First-principles data

β-FeB, ε<sub>biax</sub> = -0.75% in the (001) plane | GGA-PBE | magnetization M 0.59 Bohr magnetons per atom; vs lab value: unstrained FeB (beta-FeB type, Pnma): saturation moment per atom 0.55 μB (4 K, magnetometry)
Co4Ni4Si3Ge (Pm), -1% uniaxial strain along [010] | PET-OMat-S (machine-learned potential) | cell volume per atom 11.0 Å³ per atom
Ge7SeTe6 (R3), -3.6% biaxial strain in the (0001) plane | GGA-PBEsol (remark: doubtful: it relaxed to a cell whose proportions differ from the given one's by over 8%) | cell volume per atom 24.7 Å³ per atom
CeZr (No. 166), +1.5% (0001) biaxial strain, out-of-plane dimension fixed | revTPSS | theoretical band gap 0.00 eV
ZrSi<sub>6</sub>C<sub>5</sub>Ge<sub>2</sub> (No. 160) | GGA-PBEsol | cell volume per atom 13.6 Å³ per atom
SrZrCo4Ge4 (C2/m), +1.5% biaxial strain in the (010) plane | GGA-PBEsol | cell volume per atom 15.6 Å³ per atom
ordered Hf<sub>0.5</sub>Ti<sub>0.5</sub>O<sub>2</sub> (No. 141) | r2SCAN0 | theoretical minimum direct energy gap 6.420 eV
ordered Si<sub>0.5</sub>Sn<sub>0.5</sub> (No. 164) | PET-OMAD-S (machine-learned potential) | cell volume per atom 26.5 Å³ per atom